According to DFT (PBE), Ga2Al2SbAs3 (space group R3m) has a volume of 25 Å³/atom.
According to DFT (PBEsol), alpha-Ti2O3 has a volume of 10 Å³/atom. Experimentally, it has a volume of 10.44 Å³/atom (diffraction).
At the DFT-LDA level, C at the B position in GdCo3B2 (space group P6/mmm) (doped with 16.7% carbon) shows a density of states within about 0.4 eV of the Fermi level of 0.506 states/eV per atom, a spin polarisation near the Fermi level of 5.02 %, a net spin moment of the cell of 20.71 μB and a largest spin moment on one atom of 6.857 μB.
At the DFT (PBEsol) level, a (100)-oriented surface of SbVTe4 (space group Pmn21) (3.6-Å-thick slab) shows a mean distance to the nearest neighbour of 2.531 Å, a distance between the film's outermost nuclei of 5.722 Å and a shortest distance between two atoms of 2.459 Å.
According to DFT (PBEsol), GaAlB2N4 (space group Cm) (remark: doubtful) has a mean electron effective mass of 0.73 m_e.
According to MEAM (force field), Mn2Fe3 (space group C2/m) has a lowest optical phonon at the zone centre (negative if imaginary) of 112.3 cm⁻¹.
According to HSE06@PBE, a (10-10)-oriented surface of wurtzite ZnSe (space group P63mc) (6.9-Å-thick slab) has a calculated smallest direct gap of 2.862 eV. Experimentally, bulk ZnSe (wurtzite, P63mc) has a band gap of 2.83 eV (300 K, direct).
According to DFT (PBE), a (110)-oriented surface of NbRu2Al (space group Fm-3m) (8.7-Å-thick slab) has a mean distance to the nearest neighbour of 2.598 Å, a distance between the film's outermost nuclei of 6.763 Å and a shortest distance between two atoms of 2.542 Å.
According to PBEsol0, MgZn2O3 (space group P3m1) has a calculated widest gap near the Fermi level of 3.689 eV and a calculated gap between filled and empty levels of 3.689 eV. Measurements on MgZn2O3 (alloy, P63mc) find a band gap of 3.99 eV (film, optical transmission).
At the DFT-LDA level, Sn3PbS4 (space group Pm-3m) shows a bulk modulus of 67 GPa.
At the PET-OMat-S (machine-learned potential) level, Ag at the Au position in Ti2CoAuGe2 (space group Pmn21) (1/4 substitution) shows a substitution energy of 0.5 eV.
According to DFT-LDA, As at the Si position (site 1 of 3) in ordered NiGe0.25Si0.75 (space group Pm) (1/12 substitution) has a density of states within about 0.4 eV of the Fermi level of 0.327 states/eV per atom.
According to DFT (PBEsol), Al2Ga2P2AsSb (space group Cm) has a volume of 23 Å³/atom.
At the r2SCAN meta-GGA level, Na2BaCdSb2 (space group Pmc21) shows an elastic Debye temperature of 182.9 K.
At the DFT-LDA level, InAl3N2P2 (space group Pm) (remark: doubtful: it includes the strain energy of another functional's geometry) shows a formation energy of -0.7 eV/atom.
According to DFT (PBEsol), Co2C (space group Pnnm) has a lattice constant a of 4.313 Å, a lattice constant b of 4.328 Å, a lattice constant c of 2.852 Å, a density of 8.102 g/cm³, a mean distance to the nearest neighbour of 1.884 Å and a shortest distance between two atoms of 1.884 Å. Experiment gives it a = 4.371, b = 4.447, c = 2.897 Å (diffraction, on the paper's own axes) and a density of 7.76 g/cm³.
According to DFT (PBE), a neutral missing Cd atom in wurtzite CdS (36-atom supercell) has a mean outward shift of the defect site's first shell of neighbours of -0.025 Å and a largest shift of a host atom of 0.073 Å.
According to DFT (PBE), a (100)-oriented surface of α-PbO2-type TiO2 (6.8-Å-thick slab) has an electron affinity of 5.3 eV. When TiO2 (phase not stated) is measured, the electron affinity is 4.2 eV (approximate, solar cell photoanode).
According to DFT (PBEsol), Mo at the W position in hübnerite (MnWO4) (1/4 substitution) has a net spin moment of the cell of 20 μB and a largest spin moment on one atom of 4.273 μB.
At the DFT (PBEsol) level, a (11-20)-oriented surface of VMoN2 (space group P-6m2) (6.9-Å-thick slab) shows a density of states within about 0.2 eV of the Fermi level of 0.562 states/eV per atom.
According to DFT (PBEsol), Ga at the Sn position in Cd2TiSnO6 (space group R3) (1/4 substitution) has a calculated widest gap near the Fermi level of 2.216 eV and a calculated gap between filled and empty levels of 0.000 eV.
According to B3LYP, a neutral missing Sc atom in ScAl3O6 (space group P-3m1) (40-atom supercell) has a calculated gap between filled and empty levels of 0.000 eV, a net spin moment of the cell of 3 μB and a largest spin moment on one atom of 0.391 μB.
According to DFT (PBEsol), a thin film exposing the (100) face of CeFeSi (≈8-Å-thick layer with the outermost Si substituted by Sn, indices in the ordered crystal's lattice basis) has a mean distance to the nearest neighbour of 2.454 Å, a height between the outermost atoms of 6.950 Å and a distance from a replaced site to the nearest atom of the rest of the film of 2.573 Å.
According to PBEsol+D3(BJ), a two-dimensional crystal of BiSbSe3 (space group R3m) (layer count 1) (remark: doubtful) has an ionization energy of 5.7 eV.